Simulation summary

When a neutral selenium monovacancy (V_Se) (next to 1 Pt and 2 Sn) in a sheet of Pt2Sn2TiSe10 (periodic cell with 30 atoms) is calculated with PBEsol, the workfunction is 5.06 eV. When Zr substituting for Y in YScCS (R3m) (1 in 13) is calculated with r2SCAN, the unit-cell parameter a is 3.581 Å, the lattice parameter c is 18.34 Å, the average nearest-neighbor distance at the 6-coordinate dopant site is 2.542 Å and the relative variation of the volume per atom is -0.883 %. When hafnium-site scandium (Sc_Hf) in HfBa2Te4 (P2_1/m) (1 of 4 replaced) is calculated with r2SCAN+rVV10 (remark: doubtful), the substitution energy is -0.15 eV. When the (100) surface of Ta4W (I4/m) (10.9 Å film) is calculated with HSE06, the workfunction is 4.07 eV. When a neutral oxygen monovacancy (V_O) (site 3 of 4) in gadolinium pyrosilicate (P2_1/c) (periodic cell with 44 atoms) is calculated with HSE06, the calculated width of the largest electronic gap close to EF is 3.881 eV, the calculated energy gap between occupied and unoccupied states is 3.881 eV, the net spin magnetization integrated over the cell is 56 Bohr magnetons and the maximum local spin moment is 6.929 Bohr magnetons. In the lab, Nb3Al (Pm-3n) shows a formation enthalpy of -77 kJ/mol, or -0.2 eV/atom (powder, 298 K, Knudsen effusion vapour pressure). We ran OFR2 on A15 Nb3Al (Pm-3n) and found that its ΔEf is -0.21 eV/atom. We ran r2SCAN on a neutral lanthanum monovacancy (V_La) (next to 3 Bi and 3 Te) in Bi3SnLa8Te4 (R-3m) (32-atom supercell, referenced to the pure elements) and found that its E_form is 2.75 eV. We ran PET-OMAD-S (machine-learned potential) on Al8WTaTi2 (Pm) and found that its average volume per atom is 15.4 Å^3/atom. When Te substituting for As in AlB3P3As (Pm) (1 in 8) is calculated with r2SCAN, the substitution energy is 2.42 eV. We ran r2SCAN on Ir2PtCoGe2Si6 (Pm) and found that its near-Fermi-level density of states (DOS, window half-width ≈ 0.4 eV) is 0.265 states/eV per atom and its energy of mixing ΔE_mix (reference states: CoIrGeSi3 and PtIrGeSi3, both in space group R3m) is 8.777 meV/atom. We ran HSE06 on a neutral Zr vacancy (site 2 of 3) in Hf3Zr5N8 (P-1) (32-atom cell, from the pure elements) (remark: doubtful: it includes the strain energy of another functional's geometry) and found that its E_form is 2.65 eV. We ran HSEsol+SOC on Hf2TaS3Se3 (R3) and found that its calculated band gap is 0.00 eV. When TlVF2 (R-3m) is calculated with r2SCAN, the average volume per atom is 19.5 Å^3/atom. We ran HISS on oxygen-site chlorine (Cl_O) (site 2 of 2) in VTa2O6 (P4_2/mnm) (1 of 24 replaced) (remark: not the ground state; doubtful: the moment doesn't fit the electron count, so bands are partly filled on this k-mesh) and found that its calculated width of the largest electronic gap close to EF is 1.237 eV, its calculated energy gap between occupied and unoccupied states is 0.000 eV, its net spin magnetization integrated over the cell is 12 Bohr magnetons and its maximum local spin moment is 2.360 Bohr magnetons. We ran r2SCAN on strontium-site zirconium (Zr_Sr) in Sn3NiSr (I4mm) (1 of 5 replaced) and found that its near-Fermi-level density of states (DOS, window half-width ≈ 0.4 eV) is 0.383 states/eV per atom. When iridium-site ruthenium (Ru_Ir) (next to 3 Al and 6 Th) in AlIrTh (P31m) (1 of 9 replaced) is calculated with r2SCAN+rVV10, the substitution energy is 0.99 eV.